## Hf4Zn2In5 (P2/m)
SevenNet-l3i5 (machine-learned potential) results
atomic volume: 20.9 A^3/atom

## FeBiO4 (I4_1/a), at 6 GPa
MACE-MPA-0 (machine-learned potential) results
remark: doubtful: this method may have relaxed the cell to another structure than the given one
atomic volume: 11.3 A^3/atom

## Hg3BiI3 (Pm), -1.5% uniaxial strain along [010]
r2SCAN results
atomic volume: 40.7 A^3/atom

## YScAu2Cd2 (P4/mmm), -3% biaxial strain in the (110) plane
SevenNet-0 (machine-learned potential) results
atomic volume: 21.0 A^3/atom

## C2H8ClN5O (P-1)
rVV10 results
atomic volume: 9.5 A^3/atom
lab value: volume = 9.67 Å³/atom (120 K, diffraction)

## HfCuF6 (R-3)
PBEsol results
atomic volume: 14.8 A^3/atom

## KInC2O6 (R-3)
PBEsol results
atomic volume: 13.2 A^3/atom

## Zn4SeSTe2 (C2)
HSE06 results
atomic volume: 25.0 A^3/atom

## Ti2N2S (P-3m1)
TM results
atomic volume: 12.1 A^3/atom

## Co4SiGe (Pmc2_1)
r2SCAN results
remark: doubtful
atomic volume: 10.9 A^3/atom

## Y3Tl (Pm-3m), (111)-plane biaxial strain: +0.75%
TPSS results
atomic volume: 28.6 A^3/atom

## Rb2Ga2PbSn (P4mm)
MACE-MPA-0 (machine-learned potential) results
atomic volume: 34.8 A^3/atom

## Pd2In (Pnma)
PBEsol results
atomic volume: 16.2 A^3/atom

## body-centered cubic Sr
WC results
atomic volume: 49.1 A^3/atom
lab value: Sr (Fm-3m): volume = 56.32 Å³/atom (diffraction)

## Se3Te2 (Cc)
rev-vdW-DF2 results
atomic volume: 34.8 A^3/atom

## Mn3Al2Si (Cmmm)
r2SCAN+rVV10 results
atomic volume: 12.6 A^3/atom

## MnGeO3 (C2/c), spins alternating (001) planes
r2SCAN results
atomic volume: 11.8 A^3/atom
lab value: MnGeO3 (Pbca): volume = 12.20 Å³/atom (diffraction)

## GaAl3SbAs3 (P3m1), (0001)-plane biaxial strain: +1.2%
r2SCAN results
atomic volume: 24.9 A^3/atom

## C6H4F4Br2P2 (P-1)
HSE06+D3 results
atomic volume: 16.3 A^3/atom

## PdBi2F12 (P-1)
rev-vdW-DF2 results
atomic volume: 13.4 A^3/atom

## Lu3In5 (Cmmm)
r2SCAN results
atomic volume: 24.2 A^3/atom

## B6As5Sb (Cm), (001)-plane biaxial strain: +1%
HSE06 results
atomic volume: 14.5 A^3/atom

## Sn4SiGe3 (R3m)
SCAN results
atomic volume: 28.4 A^3/atom

## Ta3NbO10 (Cm), (001)-plane biaxial strain: -0.8%
PET-OMat-S+D3(BJ) (machine-learned potential) results
atomic volume: 13.9 A^3/atom

## Al3Sc2In2N7 (I4/mmm)
r2SCAN results
atomic volume: 10.6 A^3/atom

## MnAl2Si (P63/mmc)
PBEsol results
atomic volume: 13.5 A^3/atom

## Zr2PtNi3In2 (P-4m2)
r2SCAN results
atomic volume: 16.1 A^3/atom

## CaSb (P6_3/mmc)
PBEsol results
remark: doubtful: the k-mesh, or the interpolation on it, may be too coarse
atomic volume: 31.6 A^3/atom

## Ta4Cr3 (I4/mmm)
r2SCAN results
atomic volume: 15.1 A^3/atom

## In2BAl2P5 (I-4m2)
PBEsol results
atomic volume: 20.2 A^3/atom

## LiNi5 (Cmmm)
r2SCAN results
atomic volume: 10.5 A^3/atom

## C2Cl4N3P (Cmcm), (010)-plane biaxial strain: -0.75%
rVV10 results
atomic volume: 18.8 A^3/atom